{"compound": "AgNi2IO6", "space_group": "R3", "method": "PET-OMat-S (machine-learned potential)", "remark": "not the ground state", "elastic constant C44 [GPa]": 24.95, "Poisson's ratio (Hill average)": 0.359, "longitudinal speed of sound in a polycrystal [km/s]": 5.209, "transverse speed of sound in a polycrystal [km/s]": 2.442, "elastic Debye temperature [K]": 357.9}
{"compound": "MnP-type IrSi", "space_group": "Pnma", "method": "vdW-DF-cx", "volume [Å³ per atom]": 14.3, "observed": "volume = 13.99 Å³/atom (diffraction)"}
{"compound": "BiGa2FeO6", "space_group": "R3", "method": "MACE-MPA-0 (machine-learned potential)", "remark": "not the ground state", "volume [Å³ per atom]": 11.6}
{"compound": "Gd2S3-type Y2O3", "system": "at 10 GPa", "method": "r²SCAN", "computed band gap [eV]": 3.20, "observed": "Y2O3 (cubic, Ia-3) at ambient pressure: band gap = 5.6 eV"}
{"compound": "Fe4Pd4Pt5", "space_group": "I4/m", "method": "PBEsol+DMFT", "computed band gap [eV]": 0.00}
{"compound": "intermetallic PuIn", "space_group": "P4/mmm", "method": "WC", "magnetic moment [μB per atom]": 2.82}
{"compound": "intermetallic MnInAl2", "space_group": "I4/mmm", "method": "PBEsol+SOC", "magnetic moment [μB per atom]": 0.48}
{"compound": "BaGa2B2O7", "space_group": "Cmcm", "system": "-4.5% biaxial strain in the (001) plane, other dimensions held", "method": "MACE-MPA-0 (machine-learned potential)", "energy relative to the unstrained cell [meV/atom]": 40.49, "mean in-plane stress, positive in tension [GPa]": -12.37}
{"compound": "BTe", "space_group": "P-3m1", "method": "SCAN+rVV10", "volume [Å³ per atom]": 21.1}
{"compound": "Al", "space_group": "Ia-3", "method": "PET-MAD-S 1.6 (machine-learned potential)", "remark": "without LO-TO splitting", "highest zone-center phonon [cm⁻¹]": 384}
{"compound": "intermetallic Fe2Pt3Ni3", "space_group": "Cm", "method": "EAM (force field)", "lowest optical phonon at the zone centre (negative if imaginary) [cm⁻¹]": 59.23}
{"compound": "hcp Ar", "space_group": "P63/mmc", "system": "at 1 GPa", "method": "MS1", "hole mass (harmonic mean over directions) [m_e]": 2.773}